Simulation summary

ordered AlP<sub>0.5</sub>As<sub>0.5</sub> (R3m, No. 160) | PBE+D3(BJ) (remark: doubtful: it includes the strain energy of another functional's geometry) | formation energy per atom -0.49 eV per atom
Mo-Al compound MoAl<sub>2</sub> (I4/mmm, No. 139) | DFT (PBEsol) (remark: doubtful: the cell is unstable against strain in DFT) | stiffness matrix element C11 119.4 GPa | stiffness matrix element C12 208.7 GPa | stiffness matrix element C13 113.8 GPa | stiffness matrix element C33 216.0 GPa | stiffness matrix element C44 84.32 GPa
w-BN (P6<sub>3</sub>mc, No. 186) | rev-vdW-DF2 | atomic volume 5.9 Å^3/atom; vs experiment: BN (F-43m): volume 5.91 Å³/atom (diffraction)
AlInNSb (Pmm2, No. 25), keeping the GaAlNSb lattice | revPBE | mean density of states in a window of roughly ±0.2 eV centred on E<sub>F</sub> 0.276 states/eV per atom
ordered In<sub>0.5</sub>Ga<sub>0.5</sub>Sb (P3m1, No. 156) | PET-OMat-S (machine-learned potential) | formation energy per atom -0.10 eV per atom
C<sub>4</sub>Hf<sub>5</sub>N (R-3m, No. 166) | DFT (r2SCAN) | formation energy per atom -1.39 eV per atom
CdSc<sub>2</sub>SnO<sub>6</sub> (cadmium scandium tin oxide) (P-6m2, No. 187) | MACE-MPA-0 (machine-learned potential) (remark: without LO-TO splitting) | ω<sub>max</sub>(Γ) 606 cm^-1
Mg4ZnCdO6 (Pm) | DFT (PBEsol) | atomic volume 10.1 Å^3/atom
zincblende Si<sub>0.5</sub>Sn<sub>0.5</sub> | optB88-vdW | atomic volume 28.3 Å^3/atom
Al<sub>3</sub>AsSb<sub>2</sub> (I-4m2, No. 119) | DFT (r2SCAN) | atomic volume 27.2 Å^3/atom
W4GaAlC2 (P-6m2), +1% uniaxial strain along [0001] | DFT (PBEsol) | lattice parameter a 2.990 Å | lattice constant c 13.54 Å | density 13.56 g cm⁻³ | average nearest-neighbour interatomic distance 2.279 Å | shortest bond length from W to its first coordination sphere 2.116 Å | largest W–ligand distance in the first coordination shell 2.117 Å
ordered Ge<sub>0.3125</sub>Si<sub>0.6875</sub> (Pm, No. 6), (001) plane strained biaxially by -0.5% | DFT (r2SCAN) | electron effective mass 0.27 m_e